PBEsol+DMFT predicts that NbGe<sub>2</sub> (space group I4/mmm, No. 139) has a theoretical E<sub>g</sub> of 0.0 eV. In the lab, NbGe2 (CrSi2 type, P6222) shows a band gap of 0 eV (metallic, no gap).
r²SCAN gives HgMoIr<sub>2</sub> (space group P4/mmm, No. 123) a theoretical E<sub>g</sub> of 0.0 eV.
PBEsol+D3(BJ) gives SiGeSb<sub>2</sub>Se<sub>6</sub> (space group R-3, No. 148) (ordered, space group R-3, 0% unlike pairs) a theoretical E<sub>g</sub> of 0.3 eV.
r2SCAN+SOC predicts that Ca<sub>3</sub>Zn<sub>3</sub>Hg (space group Imm2, No. 44) has a theoretical E<sub>g</sub> of 0.0 eV.
LDA predicts that C<sub>26</sub>H<sub>16</sub> (space group P-1, No. 2) (P = 2 GPa) has a theoretical E<sub>g</sub> of 0.0 eV. As measured, C26H16 (P-1) at ambient pressure has an optical gap of 1.4 eV (lowest singlet exciton).
evGW@r2SCAN predicts that cotunnite (PbCl<sub>2</sub>) (shear strain of +1.5% between the [010] and [100] directions) has a theoretical E<sub>g</sub> of 5.8 eV. Measurements on unstrained PbCl2 (orthorhombic, Pnma) find a band gap of 4.86 eV (5 K, from n=1 and n=2 excitons, assumed hydrogenic, exciton series).
DD-RSH-CAM predicts that CsKCa2P2 (space group P4mm) has a theoretical E<sub>g</sub> of 2.5 eV.
HSE06 gives Au3PSe4 (space group Pmn21) a theoretical E<sub>g</sub> of 0.6 eV.
PBEsol predicts that ScHfZrTi<sub>5</sub> (space group Amm2, No. 38) has a theoretical E<sub>g</sub> of 0.0 eV.
r2SCAN0 predicts that YNbIr<sub>2</sub>Sb<sub>2</sub> (space group Pmn2<sub>1</sub>, No. 31) has a theoretical E<sub>g</sub> of 2.1 eV.
HSEsol gives PbGe<sub>4</sub>O<sub>9</sub> (space group C2, No. 5) a theoretical E<sub>g</sub> of 5.2 eV.
HSE06 gives YScO<sub>4</sub> (space group Cm, No. 8) ((001) in-plane biaxial strain of +1%) a theoretical E<sub>g</sub> of 5.4 eV.
r²SCAN gives Sr<sub>2</sub>Mo<sub>3</sub>O<sub>8</sub> (space group C2/m, No. 12) (using the Sr<sub>2</sub>Ti<sub>3</sub>O<sub>8</sub> cell parameters) a theoretical E<sub>g</sub> of 0.0 eV.
HSE06 gives La<sub>2</sub>BiTe (space group Cmme, No. 67) ((001) in-plane biaxial strain of -0.75%) a theoretical E<sub>g</sub> of 0.0 eV.
PBEsol gives In<sub>2</sub>GaP<sub>3</sub> (space group Immm, No. 71) a theoretical E<sub>g</sub> of 0.0 eV.
optB88-vdW gives AuAl (space group P2<sub>1</sub>/m, No. 11) (under uniaxial strain of +1.5% in the [001] direction) a theoretical E<sub>g</sub> of 0.0 eV. Measurements on unstrained AuAl (monoclinic B31, P21/m) find a band gap of 0 eV (metallic, no gap).